Within DFT (PBE), a (110) slab of cubic AlAs (4.1 Å thin film) is found to have a γ_surf of 0.57 J m-2. A sheet of MgGeBr6 (R3) (1 layer) was studied in r2SCAN meta-GGA (remark: doubtful), where its me* equals 1.71 mₑ. The (11-20) surface of NiCu (P-6m2) (3.7 Å film) was studied in DFT (PBEsol), where its total magnetic moment per atom equals 0.27 μB per atom. Within HSE06@PBE, the (110) surface of BaSrO2 (P4/mmm) (8.2 Å film) is found to have a calculated smallest direct gap of 3.183 eV. Within PET-MAD-S 1.6 (machine-learned potential), a (110) slab of Mo4W (I4/m, tetragonal) (14.8 Å thin film) is found to have a γ_surf of 3.25 J m-2. Within r2SCAN meta-GGA, nitrogen substituting for oxygen (N_O) (next to 2 Ge and 1 Ti) in TiGeO4 (Cmmm, orthorhombic) (12.5% N doping) is found to have a lattice constant a of 6.414 angstrom, a cell length b of 6.522 angstrom, a cell length c of 2.912 angstrom, an average distance from the impurity site to the 3 nearest atoms of 1.986 angstrom and a relative change in mean atomic volume of 2.267 %. Within DFT-LDA, the (11-20) surface of Cd2SeTe (P3m1) (4.4 Å film) is found to have a γ_surf of 0.31 J m-2. Within PBE+D3(BJ), β-InSe is found to have a me* of 0.07 mₑ. In the lab, InSe (phase not stated) shows an electron mass of 0.143 m_e. The (111) surface of RhAl3 (Pm-3m) (13.3 Å film) was studied in WC, where its electronic DOS in a window of about ±0.2 eV centered on the Fermi energy equals 0.288 states/eV per atom. W5Mo (Cmmm, orthorhombic) was studied in MACE-MPA-0 (machine-learned potential), where its formation enthalpy equals 0.00 eV per atom. Within r2SCAN meta-GGA, a (100) slab of laurionite-type HPbOBr (10.9 Å thin film) is found to have an E_vac − E_CBM of 3.54 eV. Within DFT (PBE), a film with its surfaces parallel to the (001) planes of Au2Pd (thickness ≈ 12 Å, Cu substituted for the outermost Au) is found to have a workfunction of 4.44 eV. Ni4GeSi3 (Pm) was studied in DFT (PBEsol), where its lattice constant a equals 5.147 angstrom, its cell length b equals 3.385 angstrom and its cell length c equals 5.569 angstrom. Within DFT (PBE), As substituting for Ge in Si2CGe (R3m) (1 in 7) is found to have a substitution energy of -0.06 eV. A 2D form of 2H graphite (C) (1L) was studied in HSE06 hybrid DFT (remark: doubtful), where its workfunction equals 4.26 eV. Experimentally, C (graphene, P63/mmc) has a work function of 4.34 eV (monolayer, film). Within PBE+D3(BJ), a 2D form of Zn2PBr (R3m, rhombohedral) (1L) (remark: doubtful) is found to have an IP of 4.08 eV. GaAl2In3Cu6O12 (P-31m, trigonal) was studied in MACE-MPA-0 (machine-learned potential), where its formation enthalpy equals -1.54 eV per atom. Within DFT (PBEsol), Cd2SSe (P-4m2) (under +3% of biaxial strain in the (001) plane) is found to have a calculated largest energy gap near the Fermi level of 0.549 eV and a calculated ε(lowest unoccupied) − ε(highest occupied) of 0.549 eV. Within PBE+D3, a 2D form of Sb2SeS2 is found to have an E_vac − E_CBM of 5.06 eV. Within DFT-LDA, a 2D form of PtSnS4 (C2/m, monoclinic) (1L) is found to have an E_vac − E_CBM of 5.14 eV. A 2D form of Zn2NCl (R3m, rhombohedral) (1L) was studied in PBE+D3(BJ), where its cleavage energy equals 0.34 J m-2. Within DFT (PBEsol), the (11-20) surface of InGa4P3As2 (R3m) (7.9 Å film) is found to have an IP of 5.18 eV. Within r2SCAN meta-GGA, a (001) slab of rutile CrO2 (5.8 Å thin film) is found to have a highest spin moment of any atom of 2.767 Bohr magnetons. Within rVV10, a sheet of Mo3WS4Se4 (R3m) (2 layers) (remark: doubtful) is found to have an E_vac − E_CBM of 3.77 eV.